{"compound": "orthorhombic HfO2", "space_group": "#29", "system": "Nb on the Hf site (Nb_Hf), Nb doping level: 12.5%", "method": "GGA-PBEsol", "unit-cell parameter a [angstrom]": 5.196, "lattice parameter b [angstrom]": 4.985, "c lattice constant [angstrom]": 5.018, "mean dopant-site bond length (CN = 7) [angstrom]": 2.112, "relative change in volume per atom [%]": -0.472}
{"compound": "ZnTe", "space_group": "F-43m", "system": "(110) surface, 4.4 Å film", "method": "GGA-PBE", "E_vac − E_CBM [eV]": 3.09, "observed": "ZnTe (cubic, F-43m): electron affinity = 3.5 eV"}
{"compound": "rhombohedral Al2YLaO6", "space_group": "#155", "system": "Sr on the Y site (Sr_Y), 1 out of 4", "method": "GGA-PBE", "ΔE_sub [eV]": 3.39}
{"compound": "Zr2CoNiIn", "space_group": "Cmmm", "method": "LDA", "theoretical Eg [eV]": 0.00}
{"compound": "SnSiO4", "space_group": "Cmmm", "system": "(010) surface, 6.4 Å film", "method": "PBE0@PBE", "valence band maximum below the vacuum level [eV]": 9.22}
{"compound": "NaLiNb2O6", "space_group": "R3", "method": "GGA-PBEsol", "theoretical Eg [eV]": 3.13}
{"compound": "3R-WS2", "space_group": "R3m", "system": "sheet, 2 layers", "method": "PBE+D3(BJ)", "remark": "doubtful", "E_vac − E_CBM [eV]": 3.80}
{"compound": "TaNb2VO10", "space_group": "P-4", "method": "GGA-PBEsol", "theoretical widest DOS gap near the Fermi level EF [eV]": 2.141, "theoretical highest occupied to lowest unoccupied eigenvalue gap [eV]": 2.141}
{"compound": "NbS2", "space_group": "I41/amd", "system": "(001) surface, 11.9 Å film", "method": "RPBE", "E_vac − EF [eV]": 4.98}
{"compound": "RhPtO4", "space_group": "Cmmm", "system": "(010) surface, 12.8 Å film", "method": "WC", "remark": "doubtful: it includes the strain energy of another functional's geometry", "surface energy γ [J m⁻²]": 1.06}
{"compound": "trigonal AlBN2", "space_group": "#156", "method": "HSE06", "theoretical direct gap Eg,dir [eV]": 6.569}
{"compound": "SnSe", "system": "nanosheet", "method": "r²SCAN", "valence band maximum below the vacuum level [eV]": 4.26}
{"compound": "RuCuAl4", "space_group": "R-3m", "system": "Si substituting for Al (10-fold site), 1 in 16", "method": "r²SCAN", "remark": "doubtful: it includes the strain energy of another functional's geometry", "ΔE_sub [eV]": -0.35}
{"compound": "tetragonal TaGaSr2O6", "space_group": "#87", "system": "neutral O vacancy (V_O) (6-fold site), 30-atom supercell, elemental reference states", "method": "GGA-PBEsol", "ΔEf [eV]": 5.78}
{"compound": "Sn3SeS5", "system": "nanosheet", "method": "HSE06@PBE", "remark": "doubtful", "valence band maximum below the vacuum level [eV]": 7.03}
{"compound": "orthorhombic GeS", "space_group": "#62", "method": "LDA", "remark": "doubtful", "electron effective mass m* [m0]": 0.29}
{"compound": "(110)-oriented cubic NiH surface", "space_group": "#225", "system": "11.7-Å-thick slab", "method": "LDA", "N(E) within ~0.2 eV of EF [states/eV per atom]": 0.530}
{"compound": "insizwaite (Bi2Pt)", "method": "rev-vdW-DF2", "remark": "doubtful: it includes the strain energy of another functional's geometry", "formation energy [eV per atom]": -0.13}
{"compound": "hexagonal Rh3LaB2", "space_group": "#191", "method": "optB88-vdW", "N(E) within ~0.4 eV of EF [states/eV per atom]": 0.457}
{"compound": "rhombohedral ordered Sr0.25Ca0.75O", "space_group": "#166", "method": "SevenNet-l3i5 (machine-learned potential)", "VRH shear modulus G [GPa]": 63.25, "Young's modulus (Voigt–Reuss–Hill average) [GPa]": 155.7, "c11 [GPa]": 178.3, "c12 [GPa]": 55.27, "c13 [GPa]": 54.63, "c33 [GPa]": 182.4}
{"compound": "(001)-oriented fcc Fe surface", "space_group": "#225", "system": "5.2-Å-thick slab", "method": "MACE-MPA-0 (machine-learned potential)", "remark": "not the ground state", "surface energy γ [J m⁻²]": 2.26, "observed": "Fe (γ, Fm-3m): mean surface energy = 2.1 J/m² (polycrystal)"}
{"compound": "monoclinic Al2Ga2PBi2Sb", "space_group": "#5", "method": "GGA-PBEsol", "excess enthalpy over a mechanical mixture of I-42m Ga4PBi2Sb and I-42m Al4PBi2Sb [meV atom⁻¹]": 4.251}
{"compound": "O3-NaCrO2", "space_group": "R-3m", "system": "F substituting for O, 1 in 14", "method": "GGA-PBE", "remark": "not the ground state", "total magnetic moment per cell [μ_B]": 22, "maximum local spin moment [μ_B]": 3.040}
{"compound": "(001)-oriented rock-salt TaC surface", "space_group": "#225", "system": "11.1-Å-thick slab", "method": "GGA-PBEsol", "E_vac − EF [eV]": 3.69, "observed": "work function = 4.3 eV ((001) face, experiment quoted from Aizawa)"}
{"compound": "(100)-oriented orthorhombic MgNa2Cl4 surface", "space_group": "#55", "system": "17.2-Å-thick slab", "method": "GGA-PBEsol", "surface energy γ [J m⁻²]": 0.34}
{"compound": "rhombohedral BiSbSeTe2", "space_group": "#160", "method": "GLLB-SC", "remark": "doubtful: the gap is so narrow that the bands may be inverted", "electron effective mass m* [m0]": 0.18}
{"compound": "hexagonal MoN", "space_group": "#194", "system": "Sn on the Mo site (Sn_Mo) (site 2 of 2), 1 out of 16", "method": "MACE-MPA-0 (machine-learned potential)", "ΔE_sub [eV]": 3.60}
{"compound": "trigonal MoTaS3Se", "space_group": "#156", "system": "neutral Mo vacancy (V_Mo), 24 atoms per supercell", "method": "r²SCAN+D3(BJ)", "mean outward displacement of first-shell atoms from the defect site [angstrom]": 0.069, "displacement d_max of the most displaced host atom [angstrom]": 0.083}
{"compound": "FeMoSi2", "space_group": "P21", "method": "vdW-DF-C09", "theoretical Eg [eV]": 0.00}
{"compound": "GeSi3O8", "space_group": "P2/m", "system": "neutral O interstitial, 48-atom cell", "method": "HSE06@PBE", "theoretical widest DOS gap near the Fermi level EF [eV]": 5.318, "theoretical highest occupied to lowest unoccupied eigenvalue gap [eV]": 5.318}
{"compound": "trigonal Si2CGe", "space_group": "#156", "system": "neutral Ge vacancy (V_Ge) (site 3 of 3), 36-atom supercell, elemental reference states", "method": "SCAN", "remark": "doubtful: it includes the strain energy of another functional's geometry", "ΔEf [eV]": -0.20}
{"compound": "Si3Ge5", "space_group": "P-43m", "method": "rSCAN", "remark": "doubtful: it includes the strain energy of another functional's geometry", "enthalpy of mixing ΔH_mix with respect to pure Fd-3m silicon and Fd-3m germanium [meV atom⁻¹]": 19.11}